Simulation summary

Within r2SCAN+rVV10, V2O5 (space group C2/m) (no spin) is found to have a volume of 13 Å³/atom. As measured, V2O5 (C2/m) has a volume of 12.42 Å³/atom (diffraction).

SnSe (space group P6_3mc) was studied in hybrid DFT (HSE06), where its calculated least direct gap equals 0.30 eV. Measurements on SnSe (orthorhombic, Pnma) find a smallest direct gap of 1.2 eV (300 K).

Within r2SCAN+U, FePO4·H2O (space group C2/c) is found to have a bulk modulus of 74 GPa.

Within PBEsol against the same mixture, Na2ZnCo2O5 (space group C2/m) (compare: mixture) is found to have an energy in PBEsol above the mixture of its competing phases of 37 meV per atom.

Within DD-RSH-CAM with spin-orbit coupling, CsSi (space group C2/c) is found to have a calculated excess of the least direct gap over the band gap by DD-RSH-CAM of 0.01 eV.

Within DFT-PBE, UCoIr5Zn (space group P4/mmm) is found to have a formation energy of -0.3 eV/atom.

Within r2SCAN+rVV10, CsScTe2 (space group R-3m) is found to have a density of 5.07 g/cm³, an energy above competing phases of -34 meV/atom and a cohesive energy of 3.98 eV/atom.

layered LiFeO2 was studied in DFT (r2SCAN), where its density equals 4.35 g/cm³, its energy above competing phases equals 62 meV/atom and its cohesive energy equals 4.85 eV/atom. Experiment gives LiFeO2 (cubic, Fm-3m) a density of 4.368 g/cm³ (single crystal).

BaReO4Cl (space group Pmn2_1) was studied in r2SCAN+rVV10, where its density equals 5.54 g/cm³, its energy above competing phases equals -28 meV/atom and its cohesive energy equals 5.70 eV/atom.

Si3KrO6 (space group I4_1/amd) was studied in DFT (r2SCAN), where its calculated least direct gap equals 6.44 eV.

Hg2TaBr6 (space group P-1) was studied in DFT (r2SCAN), where its electronic permittivity equals 6.31.

Sc2Mo3Zn (space group P6_3/mmc) was studied in DFT-PBE, where its volume equals 18 Å³/atom.

MgNi (space group Pm-3m) was studied in DFT (r2SCAN), where its bulk modulus equals 97 GPa.

PdPtS2 (space group P-4m2) was studied in HSE06, on r2SCAN's cells, where its HSE06 gap's change for 1% of stretch in the plane equals 33 meV.

Within DFT-PBE, LaLuNi4B4 (space group C2) is found to have a calculated band gap of 0.0 eV.

Within hybrid DFT (HSE06), Ca4Ta2O9 (space group P3) is found to have a calculated band gap of 5.6 eV.

K2PdBr4 (space group P4/mmm) was studied in HSEsol, where its calculated band gap equals 2.6 eV. Measurements on it find an optical gap of 1.82 eV (single crystal, 8 K, optical absorption).

Na4NiO4 (space group Cmcm) was studied in DFT (r2SCAN), where its largest atomic moment equals 2.03 μB, its magnetisation equals 0.00 T and its lead of parallel spins over the best other order equals -18 meV per magnetic atom.

Within PBEsol+DMFT at 600 K with a fixed double counting, paramagnetic, Ti2Cr2AlC3 (space group P63/mmc) (double counting: fixed, kelvin: 600) is found to have a paramagnet's gap by DMFT of 0.0 eV, a mass enhancement by DMFT of 1.6, an electronic heat capacity coefficient γ by DMFT, per formula unit of 19.9 mJ/(mol K²), a paramagnet's largest lasting local moment along one axis by DMFT of 0.7 μB and a largest instantaneous local moment along one axis by DMFT of 2.07 μB.

Within DFT (r2SCAN), TiPdGe (space group Pnma) is found to have a volume of 15 Å³/atom. Experiment gives TiPdGe (P-62m) a volume of 15.52 Å³/atom (293 K, diffraction).

Within r2SCAN+rVV10, AgAuSe2 (space group C2/m) is found to have a density of 8.63 g/cm³, an energy above competing phases of -7 meV/atom, a cohesive energy of 3.21 eV/atom and a states at Fermi level of 0.14 per eV per atom.

MgCdBe2Te4 (space group I-42m) was studied in r2SCAN+rVV10, where its volume equals 28 Å³/atom.

Cs2CuAlF6 (space group Fm-3m) was studied in DFT (r2SCAN), where its formation energy equals -3.0 eV/atom.

Tl2Si(BO3)2 (space group R-3m) was studied in DFT (r2SCAN), where its formation energy equals -2.1 eV/atom.